{"formula": "K2CdGeO4", "sg": "I-4, No. 82", "xc": "HSE06", "E_f [eV atom⁻¹]": -1.7}
{"formula": "silver antimony disulfide", "sg": "R-3m, No. 166", "xc": "LDA", "average volume per atom [Å³ per atom]": 20, "experimental value": "AgSbS2 (C2/c): volume 23.17 Å³/atom (diffraction)"}
{"formula": "Nb", "sg": "Im-3m", "case": "+3.6% shear strain between [110] and [001]", "xc": "PBEsol", "remark": "doubtful: the k-mesh, or the interpolation on it, may be too coarse", "E(ε) − E(0) [meV/atom]": 1.379, "shear component of the stress tensor [GPa]": 0.670}
{"formula": "Li7VO6", "sg": "R3, No. 146", "xc": "mBJ", "remark": "doubtful", "effective mass of electrons [m₀]": 3.99}
{"formula": "C22H24Se4", "sg": "P-1, No. 2", "case": "on the lattice of C22H24S4", "xc": "HSE06+D3(BJ)", "calculated minimum direct energy gap [eV]": 2.147, "harmonic mean of the directional hole effective masses [m₀]": 1.438}
{"formula": "In5Al3P4Sb4", "sg": "R3m, No. 160", "xc": "r²SCAN", "average volume per atom [Å³ per atom]": 28}
{"formula": "LiZrRhSn", "sg": "F-43m, No. 216", "xc": "r²SCAN", "GH [GPa]": 70.39, "Hill Young's modulus EH [GPa]": 179.7, "c11 [GPa]": 196.9, "c12 [GPa]": 102.5, "c44 [GPa]": 92.05}
{"formula": "Hf2Ti2NbN5", "sg": "R-3m, No. 166", "xc": "TM", "remark": "doubtful: it includes the strain energy of another functional's geometry", "E_f [eV atom⁻¹]": -1.7}
{"formula": "C2N4O4S3", "sg": "C2/c, No. 15", "case": "at 3 GPa", "xc": "HSE06+D3(BJ)", "lowest zone-center optical phonon frequency (negative if imaginary) [cm⁻¹]": 53.33}
{"formula": "LiLa2AgO2S2", "sg": "P-4m2, No. 115", "xc": "PBEsol", "average volume per atom [Å³ per atom]": 18}
{"formula": "MoCo4Al5", "sg": "P4/mmm, No. 123", "xc": "LDA", "electronic DOS in a window of about ±0.2 eV centered on the Fermi energy [states/eV per atom]": 0.659}
{"formula": "Rh8CuNi", "sg": "P4/mmm, No. 123", "case": "at 8 GPa", "xc": "r²SCAN", "volume change [%]": -2.850}
{"formula": "CaHgAs", "sg": "P63/mmc", "xc": "r²SCAN", "electronic DOS in a window of about ±0.2 eV centered on the Fermi energy [states/eV per atom]": 0.392}
{"formula": "TiIr3Ga2", "sg": "P4/mmm", "case": "at 5 GPa", "xc": "r²SCAN", "unit cell dimension a [Å]": 2.907, "cell parameter along the c axis [Å]": 9.882, "crystal density [g/cm3]": 15.19, "mean NN distance [Å]": 2.615, "mean bond length between the Ti site and its 12 nearest neighbours [Å]": 2.772}
{"formula": "C20H10N2", "sg": "P-1, No. 2", "case": "at 1.5 GPa", "xc": "TASK", "effective mass of electrons [m₀]": 2.60}
{"formula": "Ir8Ni", "sg": "I4/mmm, No. 139", "xc": "MACE-MPA-0 (machine-learned potential)", "average volume per atom [Å³ per atom]": 14}